First-principles data

[DFT-LDA] Zn2IrMgO6 (space group R3), external pressure of 5 GPa: theoretical E_gap = 0.0 eV
[r²SCAN] NaKPH (space group P3m1), uniaxial strain ∥ [11-20]: -1.5%: V/N = 23 Å3/atom
[optPBE-vdW] Mo5CoPd3Pt (space group Pmm2): magnetic moment per atom = 0.0 μB/atom
[GGA-PBEsol] Ni2PtPdHf4Si4 (space group Pm): E_form = -0.9 eV/atom
[WC] Mg5HgS4Se2 (space group P3m1), -4.5% biaxial strain in the (11-20) plane: theoretical direct gap Eg,dir = 1.220 eV
[SCAN] Ga3Rh4Zr (space group R-3m), (0001)-plane biaxial strain: +2%: D(E) averaged from about 0.2 eV below to about 0.2 eV above EF = 0.579 states/eV per atom
[r2SCAN+rVV10] Pt2ZrSe4Te2 (space group P3m1): V/N = 24 Å3/atom
[GGA-PBEsol] Cr (space group P63/mmc): theoretical density = 7.543 g/cc, mean nearest-neighbour (NN) spacing = 2.466 Å, a-axis length = 2.466 Å, cell length c = 8.694 Å, average of the 12 shortest interatomic distances from the Cr site = 2.532 Å; vs experiment: Cr (bcc, Im-3m): density 7140 kg/m³
[GGA-PBEsol] GaLiK2F6 (space group Fm-3m), external pressure of 5 GPa: V/N = 12 Å3/atom
[r²SCAN] AgPd2La8 (space group C2/m): average of the 7 shortest interatomic distances from the Pd site = 3.135 Å
[EAM (force field)] CoNiPt2 (space group P-6m2): wavenumber of the lowest-lying optical phonon at the Brillouin zone centre (negative if imaginary) = 34.38 cm^-1
[OFR2] SnSi2 (space group Pmna), +3% uniaxial strain along [010], other dimensions held: D(E) averaged from about 0.4 eV below to about 0.4 eV above EF = 0.148 states/eV per atom
[PET-OMat-S (machine-learned potential)] Sn4Pt (space group Ccce), +2.25% [010]/[001] shear strain: energy relative to the unstrained structure = 0.801 meV per atom, τ_shear = 0.437 GPa
[GGA-PBEsol] Fe6CN2 (space group P-31m): V/N = 9 Å3/atom
[GGA-PBEsol] ordered Pt2CdIn0.5Ga0.5 (space group P4/mmm): V/N = 16 Å3/atom
[rVV10] WNb2TaSe8 (space group Pmm2): E_form = -0.7 eV/atom
[OFR2] Sn4AuCo2 (space group R-3m), external pressure of 5 GPa: D(E) averaged from about 0.2 eV below to about 0.2 eV above EF = 0.479 states/eV per atom
[HSE06+D3] C4H8N2O2Se (space group P-1), +0.5% biaxial strain in the (010) plane: V/N = 10 Å3/atom
[r²SCAN] Ta2Cr2C3 (space group C2/m): E_form = -0.4 eV/atom
[GGA-PBEsol] Zr3SnBa2O9 (space group P4/mmm) (remark: doubtful): direction-averaged hole mass mh (harmonic mean) = 1.680 m₀
[HSE] ordered Cd0.5Hg0.5VO3 (space group P1), P1 configuration, 50% heteroatomic pairs (remark: doubtful: it includes the strain energy of another functional's geometry): E_form = -1.9 eV/atom
[DFT-LDA] Ag3C (space group P6322): D(E) averaged from about 0.2 eV below to about 0.2 eV above EF = 0.646 states/eV per atom
[vdW-DF-cx] CrPdS4 (space group P2/m): magnetic moment per atom = 0.4 μB/atom
[DFT-LDA] Ga2Al2N3As (space group Cm), on the lattice of Ga2Al2N3P: D(E) averaged from about 0.2 eV below to about 0.2 eV above EF = 0.064 states/eV per atom
[PET-OMAD-S (machine-learned potential)] Hf3Sc2YN6 (space group C2/m): E_form = -2.0 eV/atom
[r2SCAN+D3(BJ)] C12H16NiO2S8 (space group P-1), external pressure of 4 GPa: a-axis length = 7.149 Å, lattice parameter b = 7.273 Å, cell length c = 8.539 Å, theoretical density = 2.146 g/cc, mean nearest-neighbour (NN) spacing = 1.292 Å, shortest bond length from C to its first coordination sphere = 1.086 Å
[mBEEF] ordered Ba0.5Ca1.5SnSb2 (space group C2), external pressure of 2 GPa: theoretical E_gap = 0.0 eV
[rev-vdW-DF2] SnSr2I6 (space group R-3m): average electron effective mass = 0.40 m₀
[r²SCAN] MgNaSbCl6 (space group P312): stiffness matrix element C33 = 27.60 GPa, stiffness matrix element C44 = 9.50 GPa, Poisson's ratio (Hill) = 0.309, longitudinal acoustic velocity (polycrystalline average) = 3.717 km/s, aggregate shear-wave velocity VS = 1.955 km/s, elastic-constant Debye temperature TD = 220.3 K
[MS0] HgBaAsF (space group P4/nmm): V/N = 23 Å3/atom
[r²SCAN] V2MgO5 (space group Cmcm): a-axis length = 3.668 Å, lattice parameter b = 10.01 Å, cell length c = 10.99 Å, theoretical density = 3.393 g/cc, mean nearest-neighbour (NN) spacing = 1.804 Å, shortest bond length from Mg to its first coordination sphere = 2.023 Å; vs experiment: a = 3.692 Å (X-ray diffraction, on the paper's own axes)
[GGA-PBEsol] AgCaTeF (space group P4/nmm): E_form = -1.9 eV/atom